| Crystal | Symmetry | Case | Theory | Remark | Result | experiment |
|---|---|---|---|---|---|---|
| Zn2CaPI3 | Pm, #6 | - | PBEsol | without LO-TO splitting | highest optical phonon frequency at Γ 378 cm-1 | - |
| Ag3LiCs2F6 | C2, #5 | - | PET-MAD-S 1.6 (machine-learned potential) | without LO-TO splitting | highest optical phonon frequency at Γ 444 cm-1 | - |
| FrCsKLaI6 | F-43m | - | HSE06 | doubtful | electron effective mass 1.07 m0 | - |
| AuAlF6 | R-3 | on the lattice of CuAlF6 | r2SCAN | doubtful: a missing or small moment may come from starting with too little spin, or none | density of electronic states g(E) within roughly 0.2 eV on either side of the Fermi level 1.340 states/eV per atom | - |
| NiPtGeSi | Pmm2, #25 | under 2.5 GPa | PBEsol | - | frequency of the lowest Γ-point optical mode (negative values denote imaginary frequencies) 131.0 cm-1 | - |
| Pt5S3Se5Te2 | P3m1 | -1% biaxial strain in the (0001) plane | LDA | - | theoretical electronic band gap 0.0 eV | - |
| ordered K0.5Na0.5AgTe | P-3m1, #164 | - | r2SCAN | - | E_f -0.7 eV atom⁻¹ | - |
| ordered Mg0.5Zn0.5S0.75Se0.25 | Pm, #6 | +1.6% uniaxial deformation along [010], cell otherwise fixed | PET-MAD-S 1.6 (machine-learned potential) | - | energy relative to the unstrained structure 1.678 meV per atom; σ (uniaxial, tension positive) 1.523 GPa | - |
| Zn4WTi | P4/mmm, #123 | - | r2SCAN+SOC | - | density of electronic states g(E) within roughly 0.2 eV on either side of the Fermi level 0.348 states/eV per atom | - |
| ZrYF6 | Fm-3m, #225 | - | HSE06 | - | E_f -3.8 eV atom⁻¹ | - |
| H8PNF2 | F-43m, #216 | - | LDA | - | E_f -0.9 eV atom⁻¹ | - |
| AlPt2Sc3 | Immm, #71 | - | r2SCAN | - | frequency of the lowest Γ-point optical mode (negative values denote imaginary frequencies) 58.37 cm-1 | - |
| CaTiN2 | I-42d | - | r2SCAN | without LO-TO splitting | highest optical phonon frequency at Γ 810 cm-1 | - |
| VCu3S3Se | R3m, #160 | - | B3LYP | - | theoretical min. direct gap 2.579 eV | - |
| Pb4SSe2Te | P4/mmm | - | r2SCAN | - | E_f -0.6 eV atom⁻¹ | - |
| PbGeO4 | P-421m, #113 | at the lattice parameters of SnGeO4 | HSE06 | - | theoretical electronic band gap 2.0 eV | - |
| cubic lanthanum orthoferrite | - | - | HSE06 | - | frequency of the lowest Γ-point optical mode (negative values denote imaginary frequencies) -85.68 cm-1 | - |
| Cs2SeI4 | I4/mmm, #139 | (001) biaxial strain, ε = +2.4% | r2SCAN | - | volume per atom 54 Å³ per atom | - |
| ordered KAuSe0.25S0.75 | Pm, #6 | - | PBEsol | doubtful | m_h* (harmonic average over directions) 1.003 m0 | - |
| SnCuRhMg | F-43m, #216 | - | HSE06 | - | theoretical electronic band gap 0.0 eV | - |
| BiAgFr2Br5Cl | I4mm, #107 | - | PBEsol | doubtful | m_h* (harmonic average over directions) 0.355 m0 | - |
| NaH2N | Pmmn | - | PBEsol | - | volume per atom 9 Å³ per atom | NaH2N (Fddd): volume = 11.79 Å³/atom (diffraction) |
| In2Ir2La | I4/mmm, #139 | - | vdW-DF3-opt2 | - | volume per atom 22 Å³ per atom | - |
| Cu6S2Se | I4/mmm, #139 | - | HISS | - | theoretical electronic band gap 0.7 eV | - |
| CuYSe2 | Pnma, #62 | - | PBEsol | doubtful: two programs disagree under PBEsol | Poisson's ratio from the Hill-averaged bulk and shear moduli 0.339; transverse sound velocity v_t of the polycrystalline aggregate 1.978 km s⁻¹; elastic-constant Debye temperature T_D 234.1 K | - |
| strontium peroxide (SrO2) | Pa-3, #205 | - | r2SCAN+D3(BJ) | - | volume per atom 16 Å³ per atom | SrO2 (I4/mmm): volume = 13.76 Å³/atom (diffraction) |
| CoAuNa2O4 | Cm, #8 | - | OFR2 | - | magnetization M 0.0 Bohr magnetons per atom | - |
| Ba2Mg3O5 | Immm | - | TASK | - | theoretical electronic band gap 3.3 eV | - |
| ordered La2Se1.5S1.5 | Pmc21, #26 | - | r2SCAN | - | m_h* (harmonic average over directions) 0.690 m0; highest Γ-point phonon frequency of the simulation cell 278.8 cm-1; mixing enthalpy with respect to Pnma La2S3 and Pnma La2Se3 11.71 meV per atom | - |
| B1 barium telluride | - | - | r2SCAN | - | static dielectric constant κ 12 | - |
| Rh2SrAs2 | I4/mmm, #139 | +2.4% [001] uniaxial strain | MS2 | - | density of electronic states g(E) within roughly 0.2 eV on either side of the Fermi level 0.426 states/eV per atom; energy relative to the unstrained structure 2.521 meV per atom; σ (uniaxial, tension positive) 1.609 GPa | - |
| GaPt2Sr2Ge | P4mm, #99 | - | HSE06 | - | volume per atom 24 Å³ per atom | - |